First-principles data

Formula & Space group & Case & measured & Theory & Remark & Average volume per atom [A^3/atom] \\
\hline
Hg₃Cd₂ZnS₃Te₃ & Cm, No. 8 & biaxial ε_∥ = -0.5%, (001) plane & - & PBEsol & - & 28 \\
ordered Hf₀.₅Zr₀.₅O₂ & P4̄m2, No. 115 & - & - & PBE & - & 11 \\
Pb₂CGe & P3m1, No. 156 & - & - & PBE & - & 26 \\
BaSrHfTiO6 & Pmm2 & - & - & TPSS & - & 13 \\
PtSi & P63mc & - & PtSi (Pnma): volume = 14.79 Å³/atom (diffraction) & PBE & - & 20 \\
anti-CdCl2-type Cs₂O & - & biaxial ε_∥ = -2.4%, (0001) plane & unstrained Cs2O (R-3m): volume = 33.10 Å³/atom (diffraction) & PBE & - & 37 \\
Ag-Cd compound AgCd & P4/mmm, No. 123 & - & AgCd (Pm-3m): volume = 18.46 Å³/atom (diffraction) & r2SCAN & doubtful: it relaxed to a cell whose proportions differ from the given one's by over 8% & 19 \\
InBSF₄ & F4̄3m, No. 216 & - & - & LDA & - & 12 \\